First-principles data

* WMo3O12 in Pm: optB88-vdW calculated minimum vertical band gap 2.317 eV
* platinum digermanide (PtGe2) in #139: DFT-PBEsol electronic density of states near the Fermi level (within about 0.2 eV) 0.570 states/eV per atom, avg. Fermi velocity vF 5.873 10⁵ m/s, ΔE relative to Pnnm 367.1 meV/atom
* Ca2CoReO6 in I4/m: DFT-PBE largest local magnetic moment (spin contribution) 2.308 μ_B
* scandium orthoniobate (ScNbO4) in #4: DFT-PBEsol mean atomic volume 10.8 A^3/atom
* MnNiTi2O6 in R3: DFT-PBEsol enthalpy of formation -2.32 eV atom⁻¹
* LaNaO6Zr2 in #38: MACE-MPA-0+D3(BJ) (machine-learned potential) mean atomic volume 14.3 A^3/atom
* 4H-carborundum in #186, (0001) plane strained biaxially by -1.6%: GFN1-xTB (tight binding) calculated VBM–CBM gap 2.32 eV [experiment: unstrained SiC (4H, P63mc): band gap = 3.26 eV (below 5 K)]
* AuPd in #74: DFT-r2SCAN (remark: doubtful) electronic density of states near the Fermi level (within about 0.4 eV) 0.618 states/eV per atom
* LaPt5 in #191, (0001) plane strained biaxially by +3%: DFT-PBE electronic density of states near the Fermi level (within about 0.2 eV) 0.680 states/eV per atom, strain-induced change in total energy 31.07 meV/atom, average in-plane stress (σxx + σyy)/2 (tensile > 0) 7.764 GPa
* HfO2Sn in #150, keeping the HfTiO2 lattice: DFT-PBE calculated VBM–CBM gap 0.00 eV
* Al2AsP in #160, (0001) plane strained biaxially by +2.4%: DFT (LDA) mean atomic volume 21.9 A^3/atom
* S2SeTi3 in #187, -1% [0001] uniaxial strain: DFT-PBE strain averaged over the two transverse directions 0.298 %
* AlGaO6Sc2 in #146: HSE03 calculated VBM–CBM gap 5.98 eV
* zinc-blende ZnS in #216: HSE06@PBE calculated VBM–CBM gap 3.14 eV [experiment: band gap = 3.7 eV (zincblende, 300 K)]
* rock-salt zirconium(III) nitride, (110) plane strained biaxially by +1.5%: vdW-DF lowest zone-center optical phonon frequency (negative if imaginary) 420.8 cm^-1
* In2SSe in #187: DFT-r2SCAN calculated minimum vertical band gap 0.832 eV
* Al2Ga2O8Sn in #12, +2% (001) biaxial strain, out-of-plane dimension fixed: DFT-PBEsol strain-induced change in total energy 9.839 meV/atom, average in-plane stress (σxx + σyy)/2 (tensile > 0) 7.373 GPa
* Mg2O3Zn in #187, (0001) plane strained biaxially by +0.5%: DFT-r2SCAN lattice constant a 3.493 Å, c-axis lattice parameter 12.66 Å, ρ 4.021 g/cm³, average nearest-neighbour interatomic distance 2.017 Å, shortest bond length from Mg to its first coordination sphere 2.017 Å, longest Mg–neighbour distance in the first coordination sphere 2.121 Å
* AgAsO2 in #99, at p = 1.5 GPa: AM05 mean atomic volume 12.7 A^3/atom
* GeSn in #186, (11-20) plane strained biaxially by +1.2%: DFT-PBEsol calculated VBM–CBM gap 0.00 eV
* Hg6S5Se in #156: PW91 mean atomic volume 26.7 A^3/atom
* C2SiSn in #115, (001) plane strained biaxially by +2.4%: DFT-PBE mean atomic volume 13.5 A^3/atom
* hafnium germanate (HfGeO4) in #113: DFT-PBE ρ 7.770 g/cm³, average nearest-neighbour interatomic distance 1.953 Å, lattice constant a 4.668 Å, c-axis lattice parameter 6.181 Å, average Hf-site bond length (6 nearest neighbors) 2.081 Å
* As2Au2Sr in #129: DFT-PBE calculated VBM–CBM gap 0.00 eV
* Au3Bi2Sn2 in #8, at p = 9 GPa: DFT-r2SCAN electronic density of states near the Fermi level (within about 0.2 eV) 0.363 states/eV per atom
* Al4CuPd in #123: vdW-DF calculated VBM–CBM gap 0.00 eV
* ThPt2Si2 in I4/mmm: PET-MAD-S 1.6 (machine-learned potential) mean atomic volume 17.6 A^3/atom
* Co7Mo3Ti3 in #160: DFT-PBEsol enthalpy of formation -0.19 eV atom⁻¹
* MoO6W2 in #156: DFT (LDA) (remark: doubtful: it includes the strain energy of another functional's geometry) enthalpy of formation -2.29 eV atom⁻¹
* Li4ClI3 in P3m1: MACE-MPA-0+D3(BJ) (machine-learned potential) mean atomic volume 28.1 A^3/atom
* fcc palladium: DFT-PBEsol mean atomic volume 14.6 A^3/atom [experiment: volume = 14.75 Å³/atom (diffraction)]
* manganese metatitanate (MnTiO3) in #74: DFT-PBEsol (remark: not the ground state) largest local magnetic moment (spin contribution) 4.274 μ_B [experiment: MnTiO3 (R-3): ordered moment = 4.6 μB (for Mn, neutron diffraction)]